{"compound": "chalcopyrite-type zinc germanium phosphide", "system": "Ni-for-Zn substitution, on 1 of 8 sublattice sites", "method": "r²SCAN", "remark": "doubtful: the moment doesn't fit the electron count, so bands are partly filled on this k-mesh", "calculated largest eigenvalue gap in the neighborhood of the Fermi level [eV]": 0.863, "calculated highest occupied to lowest unoccupied eigenvalue gap [eV]": 0.000, "experimental value": "undoped ZnGeP2 (chalcopyrite, I-42d): band gap = 2.2 eV (298 K)"}
{"compound": "Hf3Si", "space_group": "I-4", "method": "SevenNet-l3i5 (machine-learned potential)", "E_f [eV per atom]": -0.53}
{"compound": "BiSc2SbS4", "space_group": "C2", "method": "LDA", "calculated bandgap [eV]": 0.00}
{"compound": "orthorhombic perovskite yttrium indium oxide", "method": "r²SCAN+D3(BJ)", "calculated bandgap [eV]": 3.49, "experimental value": "YInO3 (P63cm): band gap = 3.8 eV (powder, diffuse reflectance edge)"}